With PET-OMat-S (machine-learned potential), we obtain for rock-salt PbTe (space group Fm-3m) a volume of 35.5 Å³ per atom. Experiment gives it a volume of 33.61 Å³/atom (298 K, diffraction). With PET-OMAD-S (machine-learned potential), we obtain for hafnium germanate (HfGeO4) (space group Cmmm) a volume of 10.9 Å³ per atom. In the lab, HfGeO4 (I41/a) shows a volume of 10.34 Å³/atom (diffraction).